formula & symmetry & case & functional & remark & calculated direct gap E$_g$,dir [eV] & experiment \\
\hline
zinc-blende HfC & - & - & GW (G0W0@PBE) & doubtful: the step to a band edge, which was taken from another method's bands, may not hold here & 0.622 & - \\
skutterudite IrSb$_3$ & - & [111] axis strained uniaxially by +1.6% & r²SCAN & - & 0.292 & - \\
In2GaAlO6 & P-6m2 & +1.5% biaxial strain in the (11-20) plane & vdW-DF-C09 & - & 1.637 & - \\
SnPt$_2$S$_6$ & P$\bar{3}$1m & -2% equibiaxial strain in (0001) & LDA & - & 1.114 & - \\
alpha-quartz SiO$_2$ & - & P = 1.5 GPa & GGA-PBEsol & - & 6.074 & SiO2 (P42/mnm) at ambient pressure: optical gap = 8.75 eV (single crystal, 290 K, optical absorption threshold) \\
In$_2$S$_3$ & Cc & - & r2SCAN+rVV10 & - & 2.056 & In2S3 (β, tetragonal, spinel type, I41/amd): smallest direct gap = 2.03 eV \\
S & P3$_1$21 & +2.25% equibiaxial strain in (0001), other strain components zero & HSE06@PBE & - & 3.232 & - \\
ordered InCl$_{0.5}$I$_{0.5}$ & Amm2 & [010] axis strained uniaxially by -0.75% & HSE06@PBE & - & 1.691 & - \\
BP & P6$_3$mc & P = 10 GPa & PBE0@PBE & - & 4.280 & BP (F-43m): smallest direct gap = 4.25 eV (film, photo- and electroreflectance) \\
GeSi$_2$O$_6$ & C222 & - & HSE06@PBE & - & 6.452 & - \\
KMgSb & P4/nmm & - & GW (G0W0@PBE) & - & 2.163 & - \\
Sc$_4$O$_3$S$_3$ & P2/m & - & HSE & - & 1.005 & - \\
Li6AsPO8 & P23 & - & r²SCAN & - & 5.394 & - \\
CaPbTi$_2$O$_6$ & P4/mmm & in the unit cell of CaPbNb$_2$O$_6$ & LDA & - & 1.847 & - \\
cubic BaTiO3 & Pm-3m & +1.5% uniaxial strain along [110] & GW (G0W0@PBE) & - & 3.068 & unstrained BaTiO3 (Pm-3m): band gap = 3.41 eV (thermal gap from high-temperature equilibrium conductivity (above 600 C), conductivity minimum vs PO2) \\
HfSiO$_4$ & I4$_1$md & - & HSE06@PBE & - & 5.094 & - \\
trigonal kalsilite (KAlSiO$_4$) & - & -1% equibiaxial strain in (0001) & HSE06@PBE & - & 6.399 & - \\
WMoTe4 & P-6m2 & at 3 GPa & GW (G0W0@PBE) & - & 1.276 & - \\
Sc3GaN4 & P4/mmm & - & GW (G0W0@PBE) & - & 1.204 & - \\
InAlO3 & Cm & -1% biaxial strain in the (001) plane & PBE0@PBE & - & 4.429 & - \\
MgY2Se4 & P-6m2 & - & LDA & - & 1.441 & - \\
fluorite CaF$_2$ & - & - & HSE & - & 9.719 & smallest direct gap = 11.7 eV (fluorite, single crystal, Γ15-Γ1 interband transition, above exciton peak, reflection spectra) \\
La2YAl3O9 & P-3m1 & - & PBE0@PBE & - & 6.001 & - \\
InAl$_2$N$_3$ & Cmc2$_1$ & [001] axis strained uniaxially by +1.5% & GGA-PBEsol & - & 1.433 & - \\